DFT results

4H(a)-tantalum diselenide; rev-vdW-DF2; enthalpy of formation -0.8 eV atom⁻¹
barium ditelluride (I4/mcm); r2SCAN+rVV10; enthalpy of formation -1.4 eV atom⁻¹
YTiSi (P4/nmm); optB86b-vdW; enthalpy of formation -0.7 eV atom⁻¹
AgScSe$_2$ (P-3m1); r2SCAN+rVV10; enthalpy of formation -1.3 eV atom⁻¹
Cu$_2$MgSiSeS$_3$ (Cm); r²SCAN; enthalpy of formation -0.8 eV atom⁻¹
Bi$_2$Sn$_2$Te$_5$ (P-3m1); rev-vdW-DF2; enthalpy of formation -0.3 eV atom⁻¹
sodium lanthanum titanate (R3); r²SCAN; enthalpy of formation -3.3 eV atom⁻¹
Li$_3$Rh$_2$Ga$_3$ (R3m); r²SCAN; enthalpy of formation -0.6 eV atom⁻¹
Ti$_3$CuO (Cmcm); r²SCAN; enthalpy of formation -1.2 eV atom⁻¹
ordered Hf$_{1.5}$Ti$_{0.5}$N (Amm2); r²SCAN; enthalpy of formation -1.4 eV atom⁻¹
La$_3$YSc$_4$O$_{12}$ (Pm); r²SCAN; enthalpy of formation -3.8 eV atom⁻¹
zircon-type thulium vanadate; r²SCAN; enthalpy of formation -3.3 eV atom⁻¹
L12 zirconium trialuminide (Pm-3m); r2SCAN+rVV10; enthalpy of formation -0.5 eV atom⁻¹ [experiment: ZrAl3 (D023 tetragonal (tI16), I4/mmm): formation enthalpy -206.4 kJ/mol (298 K, solution calorimetry in liquid Al)]
Mg$_2$Cu$_3$Ge (P6$_3$/mmc); r²SCAN; enthalpy of formation -0.2 eV atom⁻¹
Nb$_2$ReMn$_3$ (P6$_3$/mmc); r²SCAN; enthalpy of formation -0.1 eV atom⁻¹
rubidium barium phosphate (Pnma); r²SCAN; enthalpy of formation -2.9 eV atom⁻¹
CaPrAlO$_4$ (I4mm); r²SCAN; enthalpy of formation -3.5 eV atom⁻¹
ThCr2Si2-type LaCo$_2$Si$_2$; r²SCAN; enthalpy of formation -0.7 eV atom⁻¹
Ag$_3$Sn$_2$Ge$_3$P$_6$ (I-43m); r²SCAN; enthalpy of formation -0.1 eV atom⁻¹
MgPt (P2$_1$3); r²SCAN; enthalpy of formation -0.8 eV atom⁻¹ [experiment: formation enthalpy -157 kJ/mol, or -0.816 eV per atom (give or take 0.022, at 298 K, by solution calorimetry)]
Sc$_4$InSe$_6$ (Cmcm); r2SCAN+rVV10; enthalpy of formation -1.7 eV atom⁻¹
La3Ni2Ga2 (Pbcm); r²SCAN; enthalpy of formation -0.5 eV atom⁻¹
ThCr$_2$Si$_2$C (P4/mmm); r2SCAN+rVV10; enthalpy of formation -0.5 eV atom⁻¹
scheelite-type SrMoO4 (I41/a); r²SCAN; enthalpy of formation -2.8 eV atom⁻¹ [experiment: formation enthalpy -1561.1 kJ/mol (298 K)]
Gd7TmGa8O24 (Cm); r²SCAN; enthalpy of formation -3.0 eV atom⁻¹
AgGa5Se4S4 (P-4); r²SCAN; enthalpy of formation -0.7 eV atom⁻¹
Cd$_4$BeS$_5$ (I-4); r2SCAN+rVV10; enthalpy of formation -0.9 eV atom⁻¹
NbGeAs (P4/nmm); r²SCAN; enthalpy of formation -0.5 eV atom⁻¹
Sr$_2$HfS$_4$ (Pbam); r2SCAN+rVV10; enthalpy of formation -2.2 eV atom⁻¹
ScNi$_2$Ge (P6$_3$/mmc); r²SCAN; enthalpy of formation -0.6 eV atom⁻¹
Er$_3$InS$_6$ (Pnnm); r²SCAN; enthalpy of formation -2.0 eV atom⁻¹
Sr$_{16}$TiGe$_{15}$O$_{48}$ (Fm-3m); r2SCANh; enthalpy of formation -2.5 eV atom⁻¹